DFT results

crystal, space group, case, lab value, theory, remark, result
3R-silver indium oxide, -, "Lu-for-In substitution, site fraction 1/7", -, PET-OMat-S (machine-learned potential), -, substitution energy -5.01 eV
KEuPdO3, C2/m, -, "volume 15.13 Å³/atom (294 K, diffraction)", DFT-PBEsol, -, volume 15.0 Å³/atom
VIr3In2, P4/mmm, -, -, DFT-PBEsol, -, density of states within about 0.2 eV of the Fermi level 0.689 states/eV per atom
Zr7C3N4, Cm, "neutral missing C atom (site 2 of 3), 42-site supercell", -, DFT-r2SCAN, -, density of states within about 0.4 eV of the Fermi level 0.258 states/eV per atom
Mg2YPd3, P4/mmm, "Ca-for-Y substitution, site fraction 1/4", -, DFT-PBEsol, -, substitution energy 0.47 eV
Y4BiTe3, I4/mmm, -, -, r²SCAN+SOC, -, computed band gap 0.00 eV
Nb3S, Pm-3n, -, -, PBEsol+DMFT, -, largest lasting moment of a d shell in the paramagnet 0.000 μB; largest instantaneous moment of a d shell 1.715 μB; mass enhancement of the quasiparticles 1.088
Ti8C5, R-3m, "Cl-for-C substitution (site 2 of 3), with 5% chlorine", -, DFT-r2SCAN, -, density of states within about 0.4 eV of the Fermi level 0.463 states/eV per atom
ScNi5Al4, P4/mmm, "Cu substituting for Ni (14-fold site), 1 in 20", -, DFT-r2SCAN, -, density of states within about 0.4 eV of the Fermi level 0.468 states/eV per atom
Nb2VAu2, I4/mmm, -, -, DFT-r2SCAN, -, lattice constant a 3.307 Å; lattice constant c 15.35 Å
HfCo2P2, P-3m1, "neutral missing Hf atom, 30 atoms per supercell, pure elements as reference", -, DFT-PBEsol, -, formation energy 3.59 eV
K2NiF4-type C2S, -, -, -, GW (G₀W₀@r²SCAN), -, computed widest gap near the Fermi level 7.006 eV; computed gap between filled and empty levels 7.006 eV
Pd3Cu3Sn2, Pmm2, "neutral antisite Cu on the Pd sublattice (site 2 of 2), 32-site supercell", -, TASK, -, density of states within about 0.4 eV of the Fermi level 0.319 states/eV per atom
AgInTiS3, Cmcm, "(010) face, film thickness 15.1 Å", -, DFT-HSE06, -, computed band gap 0.40 eV
V4Rh, C2/m, "(010) face, film thickness 8.3 Å", -, r²SCAN-L, doubtful: it includes the strain energy of another functional's geometry, surface energy 2.63 J/m2
CaHgBr2, R-3m, "(11-20) face, film thickness 6.2 Å", -, HSE12s+SOC, doubtful: it includes the strain energy of another functional's geometry, surface energy 0.24 J/m2
Sr7CaSb2As2, C2, middle pair, -, HSE12, doubtful: it includes the strain energy of another functional's geometry, interaction energy of the pair (negative for attraction) -0.010 eV
Mn13Si3, Pm-3m, "neutral missing Mn atom (site 1 of 4), 32-site supercell", -, DFT-PBEsol, doubtful, density of states within about 0.4 eV of the Fermi level 1.239 states/eV per atom; spin polarisation near the Fermi level 35.51 %; net spin moment of the cell 5.778 μB; largest spin moment on one atom 2.078 μB
In4Ga2P5As, Cm, "neutral In vacancy (site 1 of 4), 36-atom cell, from the pure elements", -, r²SCAN+D3(BJ), doubtful: it includes the strain energy of another functional's geometry, formation energy 4.12 eV
tetragonal strontium hafnate, I4/mcm, "vanadium-for-Sr substitution, site fraction 1/8", -, r²SCAN+D3(BJ), doubtful: the cell's symmetry or starting geometry may have kept it from a lower structure, computed gap between filled and empty levels 1.442 eV
Pd7Au, Fm-3m, "Co-for-Pd substitution (next to 2 Au and 10 Pd), with 14.3% cobalt", -, rev-vdW-DF2+SOC, -, "density of states within about 0.4 eV of the Fermi level 1.440 states/eV per atom; largest spin moment on one atom 2.109 μB; largest orbital moment on one atom, in size 0.141 μB"
LiMgCu12Al2, Imm2, -, -, PET-OMAD-S (machine-learned potential), -, formation energy -0.12 eV/atom
MgCd4O5, I4/mmm, "(110) surface, 6.9 Å film", -, DFT-HSE06, -, ionization potential 5.26 eV
Co2NiCuAl4, Pmm2, "Mn substituting for Co (site 2 of 2), 1 in 8", -, DFT-r2SCAN, -, density of states within about 0.4 eV of the Fermi level 0.415 states/eV per atom